CsMgSb [P4/nmm] | r2SCAN meta-GGA | volume per atom: 36.7 A^3/atom
cubic Zr3N4, +1% (001) biaxial strain | DFT (PBEsol) | volume per atom: 10.9 A^3/atom; vs experiment: unstrained Zr3N4 (I-43d): volume = 10.94 Å³/atom (diffraction)
tin silicide SnSi5 [#12] | HSE06 hybrid DFT | volume per atom: 22.2 A^3/atom
SrMgS2 [P4/mmm] | PET-OMAD-S (machine-learned potential) | volume per atom: 22.6 A^3/atom
cadmium vanadium oxide CdV2O6 [#38] | r2SCAN meta-GGA | volume per atom: 17.1 A^3/atom; vs experiment: CdV2O6 (C2/m): volume = 12.01 Å³/atom (diffraction)
W-Mo-Rh-Cu compound WMoRhCu [#47] | DFT (PBEsol) | volume per atom: 13.9 A^3/atom
magnesium gallium bismuth oxide Mg2GaBiO6 [#146], -3% (10-10) biaxial strain | PBEsol0 | volume per atom: 10.3 A^3/atom
VSnS3Se [#156] | DFT-LDA | volume per atom: 19.6 A^3/atom